FeMnGe (P63/mmc) was studied in DFT (PBEsol), where its DOS near E<sub>F</sub> (about ±0.2 eV) equals 0.793 states/eV per atom, its spin polarisation near the Fermi level equals -26.19 % and its highest spin moment of any atom equals 2.330 μ_B.
Within PET-OMat-S (machine-learned potential), the molybdenum cobalt germanide MoCoGe (P-62m) is found to have a C<sub>44</sub> of 101.1 GPa, a Poisson's ratio from the Hill-averaged bulk and shear moduli of 0.313, a v<sub>L</sub> (polycrystal) of 5.861 km/s, a transverse sound velocity v<sub>t</sub> of the polycrystalline aggregate of 3.059 km/s and an elastic Debye temperature θ<sub>D</sub> of 427.6 K.
alpha-GeTe was studied in DFT (PBE) (remark: without LO-TO splitting), where its highest-frequency Γ mode without LO–TO splitting equals 138 1/cm. Experimentally, GeTe (R3m) has a highest zone-centre phonon of 140 cm⁻¹ (rhombohedral, A1 mode, Raman).
perovskite NO<sub>2</sub>SrTa (I4/mcm) was studied in DFT (PBEsol), where its transverse sound velocity v<sub>t</sub> of the polycrystalline aggregate equals 3.948 km/s and its elastic Debye temperature θ<sub>D</sub> equals 556.7 K.
Within LDA (VWN), the Mo-Co compound MoCo<sub>2</sub> (Fd-3m) (with the lattice vectors of TiCo<sub>2</sub>) is found to have a net spin moment of 0.48 μ_B/atom.
SnBi2Sb2Te7 (P3m1) (+2.4% biaxial strain in the (0001) plane) was studied in rev-vdW-DF2, where its ΔE vs. the undeformed cell equals 7.223 meV per atom and its mean biaxial stress (tension positive) equals 1.414 GPa.
Within PBE+U, the cesium nickel titanium fluoride Cs<sub>2</sub>Ni<sub>3</sub>TiF<sub>12</sub> (R-3m) is found to have an enthalpy of formation of -2.93 eV/atom.
Within DFT (PBE), the calcium iron hafnium oxide CaFe<sub>2</sub>HfO<sub>6</sub> (R32) is found to have a calculated bandgap of 0.00 eV.
A two-dimensional structure of CPbSSi was studied in rev-vdW-DF2 (remark: doubtful), where its CBM depth below vacuum equals 4.44 eV.
Within PBE+U, the Gd-La-Ir-Pb compound Gd<sub>3</sub>La<sub>5</sub>Ir<sub>2</sub>Pb<sub>2</sub> (F-43m) is found to have a cell volume per atom of 30.4 Å³/atom.
Within DFT (PBE), the W-Al compound WAl<sub>5</sub> (P6<sub>3</sub>22) is found to have a bulk modulus of 127 GPa.
Within hybrid DFT (HSE06), cubic HfO<sub>3</sub>Pb is found to have a calculated bandgap of 3.54 eV. Experimentally, HfO3Pb (perovskite, Pbam) has a band gap of 3.4 eV (optical measurement).
Within DFT (r2SCAN), B2 TiRu (Pm-3m) (+0.8% biaxial strain in the (110) plane) is found to have a DOS near E<sub>F</sub> (about ±0.2 eV) of 0.240 states/eV per atom, a Fermi velocity averaged over the Fermi surface of 6.619 10⁵ m/s, a ΔE vs. the undeformed cell of 2.238 meV per atom and a mean biaxial stress (tension positive) of 3.064 GPa.
Within DFT-LDA, PbReS2Se2 (P3m1) (at 6 GPa) is found to have a calculated bandgap of 0.00 eV.
Ca<sub>2</sub>GeO<sub>6</sub>Zr (Amm2) was studied in r2SCAN+rVV10, where its lowest zone-centre optic mode frequency (negative when imaginary) equals 75.71 1/cm.
the yttrium scandium indium nitride YScInN<sub>3</sub> (P3m1) was studied in MACE-MPA-0 (machine-learned potential), where its lowest zone-centre optic mode frequency (negative when imaginary) equals 79.09 1/cm.
the cesium aluminum selenide CsAlSe<sub>2</sub> (Fd-3m) was studied in DFT (PBEsol), where its calculated smallest valence-to-conduction band gap at the same k-point equals 0.570 eV.
Within DFT (r2SCAN), Pt is found to have a DOS near E<sub>F</sub> (about ±0.2 eV) of 1.748 states/eV per atom, a Fermi velocity averaged over the Fermi surface of 4.363 10⁵ m/s, a G<sub>H</sub> of 51.97 GPa, a VRH-averaged elastic modulus E of 146.7 GPa, a C<sub>11</sub> of 333.4 GPa and a C<sub>12</sub> of 245.1 GPa. As measured, it has a shear modulus of 61 GPa (polycrystal, 291 K, pure, cast), a Young's modulus of 170 GPa (fcc, 293 K), a C11 of 358 GPa (fcc) and a C12 of 251 GPa (cubic, single crystal, 298 K).
Within DFT (PBE), V2CSi (Pmmn) (at 3 GPa) is found to have a DOS near E<sub>F</sub> (about ±0.2 eV) of 0.771 states/eV per atom.
Within SCAN, the copper indium telluride CuIn<sub>2</sub>Te<sub>4</sub> (I-4) (-1% (100) biaxial strain) is found to have a DOS near E<sub>F</sub> (about ±0.2 eV) of 0.496 states/eV per atom.
ordered Hf<sub>0.25</sub>Zr<sub>0.25</sub>Ti<sub>0.5</sub>N (Pmmm) (+1.6% (010) biaxial strain) was studied in DFT (r2SCAN), where its DOS near E<sub>F</sub> (about ±0.2 eV) equals 0.416 states/eV per atom and its mean biaxial stress (tension positive) equals 8.885 GPa.
A sheet of GeSSe (-0.8% biaxial strain in its plane) was studied in RPBE+D3 (remark: doubtful: the gap is so narrow that the bands may be crossed or inverted), where its calculated bandgap equals 0.14 eV.
the Cr-Tl compound Cr<sub>2</sub>Tl (I4/mmm) (+0.5% [001] uniaxial strain) was studied in DFT (PBEsol), where its calculated bandgap equals 0.00 eV.
Within PET-MAD-S 1.6 (machine-learned potential), a two-dimensional structure of ordered Hf<sub>0.4</sub>Zr<sub>0.6</sub>S<sub>2</sub> (biaxially strained in plane by -1.2%) is found to have a lowest zone-centre optic mode frequency (negative when imaginary) of 26.03 1/cm.